Computed values

Task: estimate the PET-OMAD-S (machine-learned potential) result for Mg3MoN3 [No. 63].
Answer: shear modulus (VRH average) 67.72 GPa, aggregate Young's modulus Y (VRH) 171.6 GPa, Poisson's ratio (Voigt–Reuss–Hill average) 0.267, longitudinal acoustic velocity (polycrystalline average) 7.109 km/s, S-wave velocity of the polycrystalline material 4.010 km/s and Debye temperature Θ_D from the average sound velocity 582.0 K

Task: estimate the r²SCAN result for ordered Sc0.5Al0.5N [No. 115].
Answer: shear modulus (VRH average) 64.86 GPa, aggregate Young's modulus Y (VRH) 173.0 GPa, mixing energy relative to AlN and ScN in the F-43m structure 111.4 meV per atom, Poisson's ratio (Voigt–Reuss–Hill average) 0.334, longitudinal acoustic velocity (polycrystalline average) 8.802 km/s and S-wave velocity of the polycrystalline material 4.396 km/s

Q: What does N12 give for Sr2ZnPBi [No. 11]?
A: The shear modulus (VRH average) is 18.61 GPa, the aggregate Young's modulus Y (VRH) is 46.88 GPa, the Poisson's ratio (Voigt–Reuss–Hill average) is 0.260, the longitudinal acoustic velocity (polycrystalline average) is 3.293 km/s, the S-wave velocity of the polycrystalline material is 1.876 km/s and the Debye temperature Θ_D from the average sound velocity is 199.4 K.

Q: What does r²SCAN give for LaYO2Te [No. 107]?
A: The shear modulus (VRH average) is 33.15 GPa, the aggregate Young's modulus Y (VRH) is 87.14 GPa, the elastic tensor component C11 is 172.3 GPa, the elastic tensor component C12 is 41.67 GPa, the elastic tensor component C13 is 41.30 GPa and the elastic tensor component C33 is 120.4 GPa.

Q: What does rev-vdW-DF2 give for ordered InSe0.5S0.5 [No. 187]?
A: The shear modulus (VRH average) is 14.48 GPa, the aggregate Young's modulus Y (VRH) is 36.86 GPa, the elastic tensor component C11 is 66.28 GPa and the elastic tensor component C12 is 21.98 GPa.

Task: estimate the PET-OMat-S (machine-learned potential) result for InPd2SbBi [C2/m].
Answer: shear modulus (VRH average) 22.42 GPa, aggregate Young's modulus Y (VRH) 61.64 GPa, maximum zone-centre vibrational frequency of the computational cell 172.5 cm^-1, Poisson's ratio (Voigt–Reuss–Hill average) 0.375, longitudinal acoustic velocity (polycrystalline average) 3.453 km/s and S-wave velocity of the polycrystalline material 1.545 km/s

Task: estimate the MACE-MPA-0 (machine-learned potential) result for Ca2LaNi [No. 99].
Answer: shear modulus (VRH average) 12.37 GPa, aggregate Young's modulus Y (VRH) 31.89 GPa, elastic tensor component C11 57.97 GPa, elastic tensor component C12 5.51 GPa, elastic tensor component C13 12.68 GPa and elastic tensor component C33 49.36 GPa

Q: What does GGA-PBEsol give for In2Ga5P3Sb4 [No. 160]?
A: The shear modulus (VRH average) is 32.18 GPa, the aggregate Young's modulus Y (VRH) is 81.53 GPa, the elastic tensor component C11 is 106.2 GPa, the elastic tensor component C12 is 38.44 GPa and the elastic tensor component C13 is 29.50 GPa.

Q: What does SevenNet-0 (machine-learned potential) give for Ba2MgF6 [P-3m1]?
A: The shear modulus (VRH average) is 31.25 GPa, the aggregate Young's modulus Y (VRH) is 81.52 GPa, the elastic tensor component C11 is 112.1 GPa, the elastic tensor component C12 is 42.40 GPa, the elastic tensor component C13 is 52.48 GPa and the elastic tensor component C33 is 105.8 GPa.

Q: What does PET-MAD-S 1.6 (machine-learned potential) give for Cu4Zn2SiGeS4Te4 [Amm2]?
A: The shear modulus (VRH average) is 28.51 GPa, the aggregate Young's modulus Y (VRH) is 74.57 GPa, the maximum zone-centre vibrational frequency of the computational cell is 412.9 cm^-1, the mixing energy relative to Cu2ZnGeS2Te2 and Cu2ZnSiS2Te2 in the Fmm2 structure is 0.642 meV per atom, the Poisson's ratio (Voigt–Reuss–Hill average) is 0.308 and the longitudinal acoustic velocity (polycrystalline average) is 4.435 km/s.

Q: What does r²SCAN give for beta-lutetium pyrosilicate?
A: The shear modulus (VRH average) is 67.87 GPa, the aggregate Young's modulus Y (VRH) is 178.2 GPa, the Poisson's ratio (Voigt–Reuss–Hill average) is 0.313, the longitudinal acoustic velocity (polycrystalline average) is 6.337 km/s, the S-wave velocity of the polycrystalline material is 3.308 km/s and the Debye temperature Θ_D from the average sound velocity is 473.4 K.
As measured, it has a Young's modulus of 198 GPa (beta (type C), ceramic, 300 K, nanoindentation).

Task: estimate the HSE result for Sr4PSbI2 [No. 10].
Answer: shear modulus (VRH average) 15.81 GPa, aggregate Young's modulus Y (VRH) 39.49 GPa, Poisson's ratio (Voigt–Reuss–Hill average) 0.249, longitudinal acoustic velocity (polycrystalline average) 3.366 km/s, S-wave velocity of the polycrystalline material 1.946 km/s and Debye temperature Θ_D from the average sound velocity 191.9 K